Simulation summary

Within BLYP, Au (space group Fm-3m) (-1.5% biaxial strain in the (110) plane) is found to have a volume of 19.7 Å³ per atom. Experiment gives unstrained Au (Fm-3m) a volume of 16.96 Å³/atom (diffraction).
Within PET-OMAD-S (machine-learned potential), WC-type MoP (-0.8% uniaxial strain along [0001]) is found to have a volume of 14.1 Å³ per atom. In the lab, unstrained MoP (P-6m2) shows a volume of 14.35 Å³/atom (diffraction).
K (space group Im-3m) was studied in DFT-PBEsol (remark: doubtful), where its volume equals 70.8 Å³ per atom. When it is measured, the volume is 75.62 Å³/atom (diffraction).
Within Stillinger-Weber (force field), Zn2SeTe (space group P-4m2) (-3.6% biaxial strain in the (001) plane) is found to have a volume of 24.9 Å³ per atom.
vacancy-ordered double perovskite Rb2TeBr6 (space group Fm-3m) was studied in PET-OMat-S (machine-learned potential), where its volume equals 38.3 Å³ per atom.
Within DFT-PBEsol, VTaCO (space group P-6m2) is found to have a volume of 11.5 Å³ per atom.
CsRb2I3 (space group P-3m1) was studied in PET-OMAD-S (machine-learned potential), where its volume equals 42.8 Å³ per atom.
Within PBE+D3(BJ), BaAlGe (space group P-6m2) is found to have a volume of 28.2 Å³ per atom.
IrSe2 (space group P42/mnm) was studied in DFT (LDA), where its volume equals 20.2 Å³ per atom. Measurements on IrSe2 (Pnma) find a volume of 19.35 Å³/atom (diffraction).
Within PET-OMat-S (machine-learned potential), TaTiMo (space group P3m1) is found to have a volume of 16.9 Å³ per atom.
TiGeO4 (space group Cmmm) was studied in DFT-PBEsol, where its volume equals 9.9 Å³ per atom.
NiAs-type NiS was studied in DFT-PBE, where its volume equals 13.5 Å³ per atom. Measurements on it find a volume of 13.60 Å³/atom (diffraction).
Ru4AlSi3 (space group Im-3m) was studied in DFT-PBEsol, where its volume equals 12.4 Å³ per atom.
SrMgO2 (space group P4/mmm) was studied in DFT-PBEsol, where its volume equals 13.8 Å³ per atom.
AlP2 (space group P6/mmm) was studied in PW91, where its volume equals 16.2 Å³ per atom.
WIr2Cu (space group P4/mmm) was studied in DFT (r2SCAN), where its volume equals 14.0 Å³ per atom.